When a sheet of HfSn3S8 [P-3m1] (1 layer) is calculated with rev-vdW-DF2, the calculated VBM–CBM gap is 0.91 eV.
When Li2O [Fm-3m] is calculated with rigid-ion Morse (force field), the atomic volume is 8.2 Å³/atom. In the lab, it shows a volume of 8.18 Å³/atom (diffraction).
We ran DFT-PBE on Mn3Ir [P63/mmc] and found that its DOS near E$_F$ (about ±0.2 eV) is 1.035 states/eV per atom.
When the (010) surface of příbramite (CuSbSe2) [Pnma] (10.1 Å film) is calculated with DFT-PBEsol, the EA is 4.28 eV. In experiments on CuSbSe2 (Pnma), the electron affinity is 3.84 eV (hydrazine solution-processed film, from valence band edge plus gap).
We ran PBE+D3(BJ) on the (11$\bar{2}$0) surface of Ca$_2$SbBr [No. 187] (5.3 Å film) and found that its calculated lowest direct band-gap energy E$_{dir}$ is 1.539 eV.
We ran PBE+D3(BJ) on ZrSnS$_4$ [No. 10] and found that its lowest ω$_{opt}$(Γ) (< 0 if imaginary) is 40.23 cm^-1.
When Td-tungsten telluride is calculated with PBE+D3(BJ), the enthalpy of formation is -0.08 eV/atom. Measurements on it find a formation enthalpy of -38 kJ/mol (single crystal, 298.15 K, fluorine combustion calorimetry).
We ran PET-MAD-S 1.6 (machine-learned potential) on B27-titanium monoboride and found that its atomic volume is 10.6 Å³/atom. When TiB (Pnma) is measured, the volume is 10.67 Å³/atom (diffraction).
When the (110) surface of chalcopyrite copper gallium selenide (7.9 Å film) is calculated with PBE+D3(BJ), the EA is 3.86 eV. In experiments on CuGaSe2 (I-42d), the electron affinity is 4 eV.
We ran DFT-r2SCAN on the (100) surface of hafnium dioxide (HfO$_2$) [No. 137] (5.3 Å film) and found that its EA is 1.82 eV. Experimentally, HfO2 (phase not stated) has an electron affinity of 2.7 eV.
When the (010) surface of PdNiSi2 [Pmn21] (10.7 Å film) is calculated with DFT-r2SCAN, the work function is 4.77 eV.
When the (11-20) surface of HgCdSe2 [P3m1] (4.4 Å film) is calculated with PBE+D4, the ionization potential is 5.68 eV.
We ran DFT (LDA) on a (110) film of WO2 (about 10 Å thick, with S for the outermost O) and found that its DOS near E$_F$ (about ±0.2 eV) is 0.428 states/eV per atom.
We ran DFT-PBEsol on AgAlSeTe [No. 5] and found that its atomic volume is 26.9 Å³/atom.
We ran DFT-PBEsol on Ag$_2$Mg$_4$Ga$_2$Se$_7$S [No. 6] and found that its enthalpy of formation is -0.83 eV/atom.
We ran DFT-PBE on Sb substituting for Sn in Sr2TiSnO6 [I4/m] (1 in 4) (remark: doubtful) and found that its substitutional energy is 1.51 eV.
When the (010) surface of Ti$_2$SiGe [No. 12] (5.5 Å film) is calculated with PET-MAD-S 1.6 (machine-learned potential), the surface energy σ is 1.74 J m⁻².
We ran DFT (LDA) on a two-dimensional structure of 2H-tin(IV) sulfide (2 layers) and found that its cleavage energy is 0.17 J m⁻².
When the (100) surface of TlBiSSe [No. 12] (15.1 Å film) is calculated with rev-vdW-DF2, the ionization potential is 4.44 eV.
We ran DFT-PBE on a neutral Al-on-Ga antisite in Li2GaAlTe4 [I-4] (32-atom cell, from the pure elements) and found that its E$_{form}$ is -0.33 eV.
When SrCaCrReO$_6$ [No. 216] is calculated with DFT-PBE (remark: doubtful), the magnetic moment per atom is 0.10 Bohr magnetons per atom.
When the (010) surface of β-Ag2Te [P21/c] (4.5 Å film) is calculated with SevenNet-l3i5 (machine-learned potential), the surface energy σ is 0.17 J m⁻².
We ran HSE06@PBE on a two-dimensional structure of PbCdTe$_2$ [No. 160] (2 layers) (remark: doubtful: the k-mesh, or the interpolation on it, may be too coarse) and found that its calculated VBM–CBM gap is 1.27 eV.
We ran PET-OMat-S+D3(BJ) (machine-learned potential) on BiSbI6 [R3] and found that its G$_H$ is 7.11 GPa, its isotropic Young's modulus in the Voigt–Reuss–Hill (VRH) scheme is 17.63 GPa, its elastic constant C$_{11}$ is 25.51 GPa, its elastic constant C$_{12}$ is 6.25 GPa, its elastic constant C$_{13}$ is 5.38 GPa and its elastic constant C$_{33}$ is 17.84 GPa.